Simulation summary

With PET-OMat-S (machine-learned potential), we obtain for a sheet of HfTaSe4 (-1.5% biaxial strain in its plane) a wavenumber of the lowest-lying optical phonon at the Brillouin zone centre (negative if imaginary) of 69.80 cm⁻¹.

When unstrained NiO (R-3m) is measured, the highest zone-centre phonon is 398.6 cm⁻¹ (295 K, infrared reflectivity). Calculations on tetragonal NiO (P42/mmc) (-2% [100] uniaxial strain) with SevenNet-l3i5 (machine-learned potential) (remark: without LO-TO splitting) yield a top zone-centre optical mode of 498 cm⁻¹.

Calculations on hexagonal SnAgY (P-62m) with DFT-r2SCAN yield a ρ of 7.404 g/cm3, an average nearest-neighbor distance ⟨dNN⟩ of 2.948 Å, an a-axis length of 7.398 Å, a cell parameter along the c axis of 4.479 Å and an average Y-site bond length (15 nearest neighbors) of 3.450 Å.

As measured, Ba2BiNbO6 (double perovskite, R-3) has a band gap of 2.8 eV (film, 300 K, UV-vis-NIR absorption). With BLYP, we obtain for Ba2BiNbO6 (P4/mmm) a calculated band gap Eg of 0.00 eV.

With DFT-r2SCAN, we obtain for monoclinic ordered Sn0.5Ge0.25Si0.25 (Pm) (-3% [001] uniaxial strain) a strain energy Es of 9.356 meV/atom and a stress along the uniaxial loading direction (positive for tension) of -3.572 GPa.

In the lab, Mg0.5Zn0.5O (alloy) shows a band gap of 4.5 eV (film, metastable solid solution). Calculations on rhombohedral ordered Mg0.5Zn0.5O (R-3m) with GW (G0W0 from PBE) yield a calculated band gap Eg of 4.86 eV.

With DFT-PBEsol, we obtain for tetragonal Ni2NH (P-4m2) (lattice fixed to that of Ni2NF) an average nearest-neighbor distance ⟨dNN⟩ of 1.898 Å and an average H-site bond length (4 nearest neighbors) of 2.006 Å.

With PBE+D3(BJ), we obtain for monoclinic ordered Hf0.75Ti0.25Se2 (C2/m) a calculated band gap Eg of 0.00 eV.

Calculations on In2SbAs (P-4m2) with revPBE+D3(BJ) yield a wavenumber of the lowest-lying optical phonon at the Brillouin zone centre (negative if imaginary) of 32.48 cm⁻¹.

With DFT-PBEsol, we obtain for orthorhombic LiSb2 (Cmcm) (biaxial ε∥ = -0.75%, (100) plane) a D(E) averaged from about 0.2 eV below to about 0.2 eV above EF of 0.385 states/eV per atom.

With DFT-HSE06, we obtain for rhombohedral ordered YGa0.5Al0.5O3 (R3) (lattice fixed to that of Sc2GaAlO6) a calculated minimum direct band gap of 6.559 eV.

With DFT-PBE, we obtain for CuGaSiO4 (Cc) (+1% biaxial strain in the (001) plane) a conduction-band effective mass of 1.44 mₑ.

Calculations on rhombohedral Ge2BiGaTe5 (R3m) with r2SCAN+rVV10 yield a D(E) averaged from about 0.2 eV below to about 0.2 eV above EF of 0.293 states/eV per atom.

With DFT-r2SCAN, we obtain for rhombohedral PtKCsCl3Br3 (R3m) a conduction-band effective mass of 0.67 mₑ.

Calculations on Cr2VC2 (Cmcm) with DFT-PBE yield a magnetic moment of 0.00 μB/atom.

Experiment gives AgCl (Fm-3m) a highest zone-centre phonon of 119 cm⁻¹ (25 K, far-infrared reflection). Calculations on hexagonal AgCl (P63mc) with DFT-PBEsol (remark: without LO-TO splitting) yield a top zone-centre optical mode of 211 cm⁻¹.

Calculations on HfZrO4 (P-4m2) with PBE0+D3(BJ)-ATM yield a calculated minimum direct band gap of 6.753 eV.

Calculations on tetragonal TaTiBa2O6 (P4/mmm) (+1.6% [001] uniaxial strain) with DFT-r2SCAN yield a D(E) averaged from about 0.2 eV below to about 0.2 eV above EF of 0.242 states/eV per atom, a strain energy Es of 2.420 meV/atom and a stress along the uniaxial loading direction (positive for tension) of 3.790 GPa.

With DFT-r2SCAN, we obtain for cubic Na3OCl (Pm-3m) (biaxial ε∥ = +2%, (001) plane) a wavenumber of the lowest-lying optical phonon at the Brillouin zone centre (negative if imaginary) of 61.86 cm⁻¹, a direction-averaged optical dielectric constant of 2.651, a directionally averaged long-wavelength refractive index of 1.628 and a Δn (ne − no) of -0.006.

With PET-OMAD-S (machine-learned potential), we obtain for a two-dimensional crystal of TiSe2 a mean in-plane stiffness (2D Young's modulus) of 53.58 N/m.

With DFT-PBEsol, we obtain for FePtB (Cm) a calculated band gap Eg of 0.00 eV.

Calculations on WTi2VO8 (Pmmm) with SevenNet-0 (machine-learned potential) (remark: doubtful: it relaxed to a cell whose proportions differ from the given one's by over 8%) yield a volume of 11.1 Å³ per atom.

With DFT-PBE, we obtain for hexagonal VTaN2 (P-6) (biaxial ε∥ = -2%, (0001) plane) a D(E) averaged from about 0.4 eV below to about 0.4 eV above EF of 0.250 states/eV per atom, a strain energy Es of 18.34 meV/atom and a mean in-plane normal stress in the tension-positive convention of -13.79 GPa.

With DFT (LDA), we obtain for orthorhombic BiInNi6 (Pmm2) (remark: doubtful) a D(E) averaged from about 0.2 eV below to about 0.2 eV above EF of 0.720 states/eV per atom.

With DFT-PBE, we obtain for monoclinic ordered AlP0.2As0.4Sb0.4 (Cm) (-2.4% [001] uniaxial strain) a conduction-band effective mass of 0.37 mₑ.

Calculations on ScIn3N4 (P3m1) (+0.8% biaxial strain in the (0001) plane) with PET-MAD-S 1.6 (machine-learned potential) yield a volume of 15.4 Å³ per atom.

Experimentally, Bi2Te3 (R-3m) has a volume of 33.87 Å³/atom (diffraction). With PBE+D3(BJ), we obtain for rhombohedral Bi2Te3 (R-3m) a volume of 33.4 Å³ per atom.

As measured, BN (hexagonal (layered), P63/mmc) has a smallest direct gap of 6.42 eV (film, 300 K, photocurrent excitation spectroscopy). With HSE06@PBE, we obtain for h-BN (-2.4% [1-100] uniaxial strain) (remark: doubtful: the cells may differ in a second way, such as a distortion that only some of them made, so their differences needn't come from the stated change) a calculated minimum direct band gap of 4.864 eV.

With GFN1-xTB (tight binding), we obtain for trigonal ordered Si0.5Ge0.25Sn0.25 (P3m1) (+1.5% [0001] uniaxial strain) a strain energy Es of 2.026 meV/atom and a stress along the uniaxial loading direction (positive for tension) of 1.675 GPa.

With SCAN, we obtain for trigonal ordered Ga1.5Al0.5BN3 (P3m1) (remark: doubtful: it includes the strain energy of another functional's geometry) a formation energy of -0.06 eV per atom.

Calculations on monoclinic Ni2PAsSe6 (Cm) (biaxial ε∥ = -1.2%, (001) plane) with rev-vdW-DF2 yield a D(E) averaged from about 0.2 eV below to about 0.2 eV above EF of 0.706 states/eV per atom, a strain energy Es of 2.778 meV/atom and a mean in-plane normal stress in the tension-positive convention of -1.775 GPa.

With DFT-PBE, we obtain for orthorhombic ordered Ga0.25Al0.75P0.25Sb0.25As0.5 (Amm2) (biaxial ε∥ = +2.4%, (001) plane) a volume of 25.0 Å³ per atom.